compound & space group & system & method & remark & result & experiment \\
\hline
Ag2Li2Ta3NbO12 & R3 & - & DFT (PBEsol) & doubtful & reciprocal of the direction-averaged inverse hole effective mass 2.066 m_0 & - \\
Al₂AsSb & P4/mmm & pressure: 1 GPa & DFT (PBEsol) & - & frequency of the lowest Γ-point optical mode (negative values denote imaginary frequencies) -51.34 cm-1 & - \\
LaPdGa₂ & Cmmm & under uniaxial strain of -3% in the [001] direction, other dimensions fixed & DFT (PBE) & - & ⟨dNN⟩ 2.714 Å; shortest Ga–neighbor distance in the first coordination shell 2.513 Å; distance from Ga to its farthest first-shell neighbor 2.607 Å & - \\
Ga4Al2SbPAs4 & C2 & +1% biaxial strain in the (001) plane & GFN1-xTB (tight binding) & - & strain energy Es 1.194 meV/atom; mean in-plane stress σ∥ (positive = tensile) 0.794 GPa & - \\
TiMoCo₄ & F4̄3m & - & DFT (PBE) & - & D(E) averaged from about 0.2 eV below to about 0.2 eV above EF 1.711 states/eV per atom & - \\
PdPtTe2 & P-3m1 & - & revPBE & - & calculated band-gap energy 0.00 eV & - \\
Sr₂HfNbO₆ & Pmmm & - & r2SCAN meta-GGA & - & calculated band-gap energy 0.00 eV & - \\
cubic CsPbCl3 & Pm-3m & - & DFT (PBE) & - & atomic volume 37.5 Å^3/atom & volume 35.22 Å³/atom (diffraction) \\